First-principles data

[DFT-r2SCAN] Co2 Ni3 Si10 [I4/mmm]: cell parameter a = 3.773 Å, cell length c = 26.69 Å, theoretical density = 5.025 g/cc, mean distance to the closest neighbouring atom = 2.298 Å
[DFT-r2SCAN] Ag1 Na1 Sc2 Se2 Te2 [P4/mmm]: cell parameter a = 5.717 Å, cell length c = 5.876 Å, theoretical density = 5.481 g/cc, mean distance to the closest neighbouring atom = 2.859 Å, minimum first-shell distance around Sc = 2.859 Å, longest Sc bond length in the first coordination shell = 2.938 Å
[DFT-PBE] Hg3ZnCdSeTe4 [Cm], +0.8% biaxial strain in the (010) plane: cell parameter a = 23.94 Å, length of lattice vector b = 4.544 Å, cell length c = 6.531 Å, theoretical density = 6.649 g/cc, mean distance to the closest neighbouring atom = 2.745 Å, minimum first-shell distance around Se = 2.720 Å
[PBE+U] Co2 F9 Fe1 K3 [P63/mmc]: cell parameter a = 5.961 Å, cell length c = 14.52 Å
[DFT-PBE] Ge1 Si1 [Imm2]: cell parameter a = 3.962 Å, length of lattice vector b = 3.966 Å, cell length c = 16.76 Å, theoretical density = 3.812 g/cc, mean distance to the closest neighbouring atom = 2.410 Å
[DFT-PBE] wurtzite indium(III) arsenide, uniaxially strained by -1% along [1-100]: cell parameter a = 4.340 Å, cell length c = 7.186 Å, theoretical density = 5.338 g/cc, mean distance to the closest neighbouring atom = 2.669 Å, minimum first-shell distance around As = 2.669 Å, longest As bond length in the first coordination shell = 2.686 Å [expt.: unstrained InAs (cubic, F-43m): density 5.667 g/cm³ (300 K); unstrained InAs (wurtzite, P63mc): a = 4.274 Å]
[DFT-PBEsol] C1 Ge1 Mn2 Y1 [Cmcm], moments aligned ferromagnetically: cell parameter a = 3.706 Å, length of lattice vector b = 10.53 Å, cell length c = 7.039 Å, theoretical density = 6.854 g/cc, mean distance to the closest neighbouring atom = 2.081 Å
[DFT-r2SCAN] Ir1 Pb1 [P6/mmm]: cell parameter a = 5.739 Å, cell length c = 4.516 Å, theoretical density = 15.44 g/cc, mean distance to the closest neighbouring atom = 2.812 Å, d_min(Pb–any atom) = 2.801 Å
[DFT-PBEsol] As2 Mg1 Na2 Zn1 [P-4m2], biaxially strained by -1% in the (001) plane: cell parameter a = 4.180 Å, cell length c = 7.150 Å, theoretical density = 3.795 g/cc, mean distance to the closest neighbouring atom = 2.748 Å, minimum first-shell distance around Zn = 2.617 Å, longest Zn bond length in the first coordination shell = 2.617 Å
[DFT-PBE] fluorite-type CoSi2 [Fm-3m]: cell parameter a = 5.357 Å, theoretical density = 4.972 g/cc, mean distance to the closest neighbouring atom = 2.320 Å [expt.: a = 5.365 Å, density 4.954 g/cm³ (cubic)]
[DFT-PBE] Au1 Br2 Cu1 [R3m], pressurized to 1.5 GPa: cell parameter a = 4.002 Å, cell length c = 21.96 Å, theoretical density = 6.874 g/cc, mean distance to the closest neighbouring atom = 2.437 Å, average distance from the Br site to its first coordination shell = 2.470 Å
[DFT-PBEsol] Cd1 Ge3 Mg2 O6 [Cm], pressurized to 3 GPa: cell parameter a = 13.27 Å, length of lattice vector b = 3.032 Å, cell length c = 7.790 Å, theoretical density = 5.053 g/cc, mean distance to the closest neighbouring atom = 1.943 Å, minimum first-shell distance around Ge = 1.883 Å
[DFT-PBE] As1 Cd1 Cl1 Hg1 [P3m1]: cell parameter a = 4.542 Å, cell length c = 7.096 Å, theoretical density = 5.545 g/cc, mean distance to the closest neighbouring atom = 2.637 Å, minimum first-shell distance around Hg = 2.535 Å, longest Hg bond length in the first coordination shell = 2.535 Å
[DFT-PBEsol] rutile vanadium(IV) oxide [P42/mnm], uniaxially strained by -2% along [001]: cell parameter a = 4.580 Å, cell length c = 2.759 Å, theoretical density = 4.759 g/cc, mean distance to the closest neighbouring atom = 1.903 Å, minimum first-shell distance around O = 1.903 Å, longest O bond length in the first coordination shell = 1.927 Å [expt.: unstrained VO2 (tetragonal, P42/mnm): a = 4.549 Å, density 4.65 g/cm³ (theoretical density)]
[DFT-PBEsol] O16 Sr2 Zr7 [R-3]: cell parameter a = 6.390 Å, cell length c = 26.72 Å, theoretical density = 5.641 g/cc, mean distance to the closest neighbouring atom = 2.118 Å
[DFT-PBEsol] B4 Cr3 Ga1 [Pmmm], biaxially strained by +1.2% in the (001) plane: cell parameter a = 2.950 Å, length of lattice vector b = 2.963 Å, cell length c = 7.988 Å, theoretical density = 6.396 g/cc, mean distance to the closest neighbouring atom = 1.955 Å, out-of-plane strain ε_⊥ for the (001) orientation = -0.836 %